DFT results

tetragonal TaTe₄ (tantalum telluride) (P4/mcc) was studied in LAK, where its volume equals 32.0 Å³ per atom. Experimentally, TaTe4 (P4cc) has a volume of 28.89 Å³/atom (diffraction). tetragonal Li₄NbO₄ (lithium niobium oxide) (I4/m) (ε_biax = +2% in the (001) plane) was studied in PBEsol, where its volume equals 10.8 Å³ per atom. monoclinic ordered AgIn₀.₅Ga₀.₅O₂ (P2/m) was studied in MACE-MPA-0 (machine-learned potential), where its volume equals 14.0 Å³ per atom. Within PBE+U, monoclinic Sc₂BiCoO₆ (scandium bismuth cobalt oxide) (Cc) is found to have a volume of 13.1 Å³ per atom. tetragonal ordered Hf₀.₂₅Zr₀.₅Ti₀.₂₅O₂ (P4̄m2) was studied in PET-MAD-S 1.6 (machine-learned potential), where its volume equals 10.9 Å³ per atom. tetragonal LuSi₂NbO₈ (I4̄m2) (ε_biax = -1.5% in the (001) plane) was studied in PBEsol, where its volume equals 10.5 Å³ per atom. Within PET-OMat-S (machine-learned potential), rhombohedral NbBPb₂ (R3m) (remark: doubtful: it relaxed to a cell whose proportions differ from the given one's by over 8%) is found to have a volume of 24.4 Å³ per atom. Within rSCAN, hexagonal Ti-Al compound TiAl (P6̄m2) is found to have a volume of 16.5 Å³ per atom. K6NCl3 (Fm-3m) was studied in PBEsol, where its volume equals 35.2 Å³ per atom. Within PBE, trigonal MoSiC₂ (P3m1) (ε_biax = +0.8% in the (0001) plane) is found to have a volume of 11.9 Å³ per atom. orthorhombic Mg₂H₂SnO₅ (Imm2) was studied in PBEsol, where its volume equals 13.9 Å³ per atom. Within PBEsol, In2PAs (P-4m2) (+3% uniaxial strain along [001]) is found to have a volume of 27.0 Å³ per atom. Within optB88-vdW, β-Sn (I4₁/amd) is found to have a volume of 30.4 Å³ per atom. Measurements on it find a volume of 27.05 Å³/atom (diffraction). hexagonal Y₃NiAlS₇ (yttrium nickel aluminum sulfide) (P6₃) (ferromagnetic) was studied in PBE, where its volume equals 20.4 Å³ per atom. Within PBEsol, CuAu-I ordered InGaAs2 (P-4m2) is found to have a volume of 25.4 Å³ per atom. Within rev-vdW-DF2, PdTeSe (P3m1) (-2% biaxial strain in the (11-20) plane) is found to have a volume of 22.3 Å³ per atom.